DFT results

crystal  symmetry  case  functional  remark  net moment [μB/atom]  expt.
Ag2 Ni1 Pd1  Pmmm  (010)-plane biaxial strain: +1.6%  r2SCAN meta-GGA  -  0.21  -
Al6 Cu3 Ni1  P3m1  -  DFT (PBE)  -  0.00  -
Co2 Eu1 P2  I4/mmm  -  DFT (PBEsol)  -  1.58  -
rutile CrO2  P42/mnm  -  PW91  -  0.67  saturation moment per atom 0.67 μB (rutile, 0 K)
rhenium(VI) chloride  R-3  ε_[0001] = -1%, uniaxial  r2SCAN+rVV10  -  0.14  -
Mo3 Re1 S5 Se3  P3m1  (0001)-plane biaxial strain: +0.8%  LAK  -  0.08  -
Mn1 P2 V1  P-3m1  -  DFT (PBEsol)  -  0.30  -
Co4 Fe2 In1 Si1  R-3m  -  DFT (PBE)  -  1.34  -
MnFeNi6  P4/mmm  +1.2% biaxial strain in the (110) plane  DFT (PBEsol)  -  1.20  -
Se4 V1 W1  P-6m2  -  r2SCAN meta-GGA  -  0.16  -
Fe1 Mn1 Ni2  Pmmm  -  WC  not the ground state  1.20  -
Be3Ti  R-3m  +2.4% uniaxial strain along [11-20], other dimensions held  DFT (PBEsol)  -  0.18  -
Co3 Fe4 Mn1  Pm  ε_[001] = -1.5%, uniaxial  DFT-LDA  -  2.04  -
Cd1 Eu2 Zn1  P4/mmm  1 GPa  RPBE  -  3.57  -
S3 Se2 Te3 V4  P3m1  using the Mo4S3Se2Te3 cell parameters  PBE+D3(BJ)  -  0.29  -
Cr1 O8 Rb1 Te2  P321  -  r2SCAN meta-GGA  -  0.00  -
L12 Ni3Pd  -  -  DFT (PBE)  -  0.60  Ni0.75Pd0.25 (alloy, Fm-3m): saturation moment per atom 0.59 μB
molybdenum iron boride  P4/mbm  ε_[100] = -1%, uniaxial  SCAN  -  0.45  -
Cs2AgCrCl6  P-3m1  +1% uniaxial strain along [11-20]  HSE06 hybrid DFT  -  0.30  -
PbTiCl6  Pmma  -  DFT-LDA  -  0.03  -
Pb2HfRuO6  I4/m  -  HSE03  -  0.20  -
B2 Fe1 Mo1  I41md  -  WC  -  0.43  -
Cd1 I1 Mn1 P1  Cm  (001)-plane biaxial strain: -1%  optB86b-vdW  -  0.00  -
Ge1 Mn1 O3  R-3  using the GeTiO3 cell parameters  DFT-LDA  -  0.60  -